DFT results

When P4N4F8 (P21/c) is measured, the volume is 15.58 Å³/atom (diffraction). r²SCAN+rVV10 predicts that P₄N₄F₈ (P2₁/c) has a volume of 13 Å³ per atom.

r²SCAN gives the barium indium silicide Ba₄InSi (P1̄) a volume of 43 Å³ per atom.